Simulation summary

In experiments on Si (Fd-3m), the shear modulus is 66.2 GPa, the Young's modulus is 170 GPa (single crystal, LSI chip), the C11 is 165.7 GPa (diamond cubic, single crystal, 300 K, picosecond acoustics phonon imaging), the C12 is 63.94 GPa (diamond, single crystal), the C44 is 79 GPa (298 K) and the Poisson's ratio is 0.28 (diamond cubic, 300 K, (100) orientation).
Task: estimate the PET-OMat-S (machine-learned potential) result for Si.
Answer: Hill-averaged shear modulus GH 59.64 GPa, Young's modulus (Voigt–Reuss–Hill average) 145.4 GPa, elastic stiffness c11 146.7 GPa, elastic stiffness c12 56.27 GPa, elastic stiffness c44 71.78 GPa and Poisson's ratio (Voigt–Reuss–Hill average) 0.219

Q: What does MACE-MPA-0 (machine-learned potential) give for Mn3VAl2B4 (No. 8)?
A: The formation energy per atom is -0.53 eV per atom.